DFT results

According to WC, Sn3STe2 (P-3m1) has a wavenumber of the lowest-lying optical phonon at the Brillouin zone centre (negative if imaginary) of 34.25 cm-1.
At the GGA-PBE level, trigonal WVSeTe₃ (P3m1) (remark: doubtful: it includes the strain energy of another functional's geometry) shows a ΔE_f of -0.31 eV atom⁻¹.
According to GGA-PBE, NaCl-type lanthanum monosulfide has a C44 of 23.98 GPa, a Poisson's ratio ν_H in the Hill approximation of 0.283, a v_L (polycrystal) of 4.914 km/s, a transverse wave speed c_T in a polycrystalline solid of 2.705 km/s and a Debye temperature Θ_D from the average sound velocity of 305.0 K. When LaS (Fm-3m) is measured, the Debye temperature is 276 K (calorimetric, low-temperature specific heat).
At the r²SCAN level, Cu2SSe (P-6m2) (remark: doubtful: it includes the strain energy of another functional's geometry) shows a ΔE_f of -0.10 eV atom⁻¹.
At the r²SCAN level, tetragonal LaAgAl₃ (I4mm) (cell parameters taken from LaCuAl₃) shows a mean density of states in a window of roughly ±0.2 eV centred on E_F of 0.246 states/eV per atom.
At the GGA-PBEsol level, tetragonal Fe₃Co₂ (I4/mmm) shows a total magnetic moment per atom of 2.26 Bohr magnetons per atom.
At the GGA-PBEsol level, trigonal HgZnSeTe (P3m1) shows a wavenumber of the lowest-lying optical phonon at the Brillouin zone centre (negative if imaginary) of 31.01 cm-1.
At the r²SCAN level, monoclinic Co₃Bi₂S₂ (C2/m) shows a mean density of states in a window of roughly ±0.4 eV centred on E_F of 0.550 states/eV per atom, a spin polarization around the Fermi energy of -19.60 % and a highest spin moment of any atom of 0.792 μB.
According to GGA-PBEsol, cubic nickel selenide (F-43m) (remark: without LO-TO splitting) has a highest phonon wavenumber at q = 0 (without LO–TO splitting) of 268 cm-1.
According to GGA-PBE, tetragonal LaYAl₂O₆ (P4/mmm) has a ΔE_f of -3.21 eV atom⁻¹.
At the SevenNet-l3i5 (machine-learned potential) level, trigonal ordered In₀.₇₅Ga₀.₂₅N (P3m1) shows a volume per atom of 15.0 A^3/atom.
According to GGA-PBEsol, tetragonal Ba₂TiSnO₆ (P4/mmm) (remark: doubtful) has a hole conductivity effective mass (directional harmonic mean) of 1.095 m_0.
At the revPBE level, orthorhombic TaRhIrCo (Pmmm) shows a mean density of states in a window of roughly ±0.2 eV centred on E_F of 0.622 states/eV per atom and a Fermi velocity averaged over the Fermi surface of 4.010 10⁵ m/s.
At the GGA-PBEsol level, rhombohedral ordered CoGe₀.₂₅Si₀.₇₅ (R3) ((10-10)-plane biaxial strain: +2%) shows a unit cell dimension c of 7.866 Å, a D_calc of 7.298 g/cc, a mean nearest-neighbour distance of 2.314 Å, a d_min(Si–first shell) of 2.284 Å, a maximum first-shell bond length around silicon of 2.824 Å and a perpendicular strain ε_⊥ along the (10-10) normal of -1.446 %.
According to GGA-PBEsol, monoclinic InGaAl₂O₆ (Cm) (applied [001]–[010] shear of +2.25%) has a CBM effective mass of 0.29 m_0.
At the GGA-PBEsol level, HfOS (P213) shows a Voigt–Reuss–Hill shear modulus of 63.99 GPa, a modulus of elasticity (Hill average) of 168.6 GPa, a C11 of 234.7 GPa, a C12 of 113.4 GPa and a C44 of 66.31 GPa.